DFT results

Crystal  Space group  Case  Functional  Remark  Result  experiment
Pd6AuCu  P4/mmm, No. 123  under uniaxial strain of +1.2% in the [001] direction  r2SCAN  -  cell volume per atom 15 Å3/atom  -
Ti2VAu  P4_2/mmc, No. 131  -  PET-OMat-S (machine-learned potential)  -  C44 65.57 GPa; Hill-averaged Poisson ratio 0.284; aggregate compressional wave velocity V_P 5.231 km s⁻¹; speed of sound (shear waves, polycrystal) 2.872 km s⁻¹; Debye temperature from elastic constants 378.9 K  -
V3Mn2ReCo3Pt3  P-1, No. 2  +0.75% (100) biaxial strain  r2SCAN  doubtful  calculated bandgap 0.0 eV  -
URhSn  P-62m, No. 189  -  r2SCAN  -  cell volume per atom 21 Å3/atom  -
Sn5Ge6C  Pm, No. 6  -  HSE06  -  calculated bandgap 0.0 eV  -
NbRuGe  P-6m2, No. 187  -  HSE06  -  K_0 236 GPa  -
21H-SiC  P3m1  -1% biaxial strain in the (0001) plane  PBEsol  -  cell volume per atom 10 Å3/atom  unstrained SiC (27-layer polytype, R3m): volume = 10.34 Å³/atom (diffraction)
Sr3Sc2HfO9  P-3m1, No. 164  -  LDA  doubtful: it includes the strain energy of another functional's geometry  formation energy from the elements -3.4 eV atom⁻¹  -
Bi2CF2  P-3m1, No. 164  -  SevenNet-0 (machine-learned potential)  -  K_0 36 GPa  -
Mo4NiGaS8  F-43m, No. 216  cell parameters taken from Cr4NiGaS8  PBEsol  -  D(E) averaged from about 0.4 eV below to about 0.4 eV above E_F 0.454 states/eV per atom; arithmetic mean of the Voigt and Reuss shear moduli 37.78 GPa; Young's modulus (Voigt–Reuss–Hill average) 105.1 GPa; C11 200.3 GPa; C12 141.4 GPa; C44 44.60 GPa  -
Ag4Cu5Al3  P3m1, No. 156  -  HISS+SOC  -  calculated bandgap 0.0 eV  -
orthorhombic LaInO3  Pnma  -1.2% biaxial strain in the (001) plane  PBEsol  -  hole effective mass m_h* harmonically averaged over directions 1.002 m0; ΔE vs. the undeformed cell 3.009 meV per atom; mean in-plane stress σ_∥ (positive = tensile) -2.714 GPa  -
double perovskite strontium aluminum niobate  -  under uniaxial strain of +3.6% in the [111] direction  r2SCAN  -  calculated bandgap 3.3 eV  -
FePt2Mn  Pmmm, No. 47  -  WC  not the ground state  net magnetization 1.7 μ_B/atom  -
AlB2P3  P6_3mc, No. 186  -  r2SCAN+D4  -  cell volume per atom 14 Å3/atom  -
ScPd2Ni  P4/mmm, No. 123  FM  BEEF-vdW  -  calculated bandgap 0.0 eV  -
Pb2HfNbO6  I4mm  -  PBEsol  -  D(E) averaged from about 0.2 eV below to about 0.2 eV above E_F 0.417 states/eV per atom; structural energy difference relative to the P4/mmm form -3.43 meV per atom  -
SnSi2  P6/mmm, No. 191  -  PET-OMat-S (machine-learned potential)  doubtful: it relaxed to a cell whose proportions differ from the given one's by over 8%  structural energy difference relative to the C2/m form 75.56 meV per atom  -
Sr2CaMgCu4As4  C2/m, No. 12  -  r2SCAN  -  cell volume per atom 20 Å3/atom  -
ScInC3N6  Cm, No. 8  -  r2SCAN  -  calculated bandgap 1.8 eV  -
Ti4MnPd3  P4/mmm  -  BEEF-vdW  -  D(E) averaged from about 0.2 eV below to about 0.2 eV above E_F 1.130 states/eV per atom  -
Fe3Co3Ni4  P3m1, No. 156  -  PBEsol  -  D(E) averaged from about 0.2 eV below to about 0.2 eV above E_F 1.179 states/eV per atom; spin polarization ratio near the Fermi energy -44.11 %; maximum site-projected spin moment 2.326 μB  -
carbon dioxide phase III  -  under 2 GPa  PBEsol+D3  -  m_e* 1.36 m0  -
Li2InScSSe3  P1, No. 1  -  PET-OMat-S (machine-learned potential)  -  K_0 31 GPa  -
NaBSe2  I-42d, No. 122  -  RPA@r2SCAN  doubtful: it includes the strain energy of another functional's geometry  formation energy from the elements -0.7 eV atom⁻¹  -
potassium hexabromoosmate(IV)  Fm-3m, No. 225  under uniaxial strain of -1% in the [111] direction  PBEsol  -  cell volume per atom 29 Å3/atom  unstrained K2OsBr6 (Fm-3m): volume = 30.35 Å³/atom (diffraction)
NiPtCuAl3  Pmm2, No. 25  -  HSE06  doubtful: it includes the strain energy of another functional's geometry  formation energy from the elements -0.3 eV atom⁻¹  -
PdCr2Te4  C2/m, No. 12  cell parameters taken from PdTi2Te4  r2SCAN  -  net magnetization 0.9 μ_B/atom  -
HfAgSi2  P4/nmm, No. 129  -  HISS  -  arithmetic mean of the Voigt and Reuss shear moduli 80.56 GPa; Young's modulus (Voigt–Reuss–Hill average) 201.2 GPa; C11 234.4 GPa; C12 120.7 GPa; C13 81.95 GPa; C33 183.6 GPa  -
Ni7Ag  Fm-3m  -  PET-OMat-S (machine-learned potential)  -  arithmetic mean of the Voigt and Reuss shear moduli 80.24 GPa; Young's modulus (Voigt–Reuss–Hill average) 210.2 GPa; C11 247.7 GPa; C12 152.3 GPa; C44 113.7 GPa; Hill-averaged Poisson ratio 0.310  -
Pu4As3P  Pm-3m  +0.5% biaxial strain in the (001) plane  HSE06  doubtful: the cells may be in different spin or electronic states, so their differences needn't come from the stated change  net magnetization 2.5 μ_B/atom  -
Cs2PdF3Br  Amm2, No. 38  -  PET-MAD-S 1.6 (machine-learned potential)  -  cell volume per atom 26 Å3/atom  -